First-principles data

* As2TeSe2 in R3m, No. 160, (01-18)-oriented surface: r2SCAN surface energy γ 0.15 J m⁻²
* InSbTe3 in R3m, No. 160: r2SCAN+rVV10, harmonic DFT (r2SCAN) frequency of the lowest-lying period-doubling lattice mode (imaginary taken as negative) 16 1/cm, highest Γ-point phonon frequency without LO-TO splitting (r2SCAN) 169 1/cm, min. optical phonon freq. at Γ (DFT-r2SCAN, neg. if imag.) 37 1/cm, phonon DOS centroid (r2SCAN) 91 1/cm, phonon zero-point energy computed with the r2SCAN functional 16.9 meV/atom, r2SCAN ratio of the top to the bottom of the first phonon gap (1 if gapless) 1
* manganese gallium selenide (MnGa2Se4) in I-42m, No. 121: HSE06 calculated band gap Eg 1.92 eV; vs observed: MnGa2Se4 (I-4): optical gap = 2.5 eV (at 298 K, from a Tauc plot of absorption, on a single crystal)
* Hf5BN4 in I4/m, No. 87: isotropic Eliashberg theory in r2SCAN isotropic Eliashberg Tc 2.1 K
* CaCd2O3 in Cmcm, temperature: 300, mass of: Ca, mass: 24.3: Boltzmann equation in r2SCAN, with Ca's mass set to 24.3 average lattice thermal conductivity at 300 K (BTE, r2SCAN) with the atomic mass of one element changed 11.72 W/(m K), maximum directional κL at 300 K from the r2SCAN phonon Boltzmann transport equation with one element's mass modified 18.88 W/(m K), lowest directional κL at 300 K (r2SCAN, phonon BTE, mass of one element altered) 8.06 W/(m K), κ_lat anisotropy ratio (max/min) at 300 K from the r2SCAN phonon BTE with mass substitution on a single element 2.34, mean phonon thermal conductivity of the isotopically pure crystal at 300 K from the Boltzmann transport equation in r2SCAN, with the mass of one element altered 11.90 W/(m K), mean relative phonon linewidth at 300 K (BTE, r2SCAN, one element's mass changed) 2.63 %
* barium manganate(V) (Ba3Mn2O8) in R-3m, No. 166: r2SCAN+U mean free path at which the normalized cumulative κph reaches 0.5 at 300 K in r²SCAN+U BTE calculations 2.4 nm, four-phonon contribution to the total scattering rate of heat-carrying phonons at 300 K (BTE, r2SCAN+U) 35.0 %
* La7Pd3 intermetallic in P6_3mc, No. 186: r2SCAN E_f -0.54 eV atom⁻¹
* MgHg2Se3 (magnesium mercury selenide) in Cc, No. 9: r2SCANh calculated band gap Eg 1.06 eV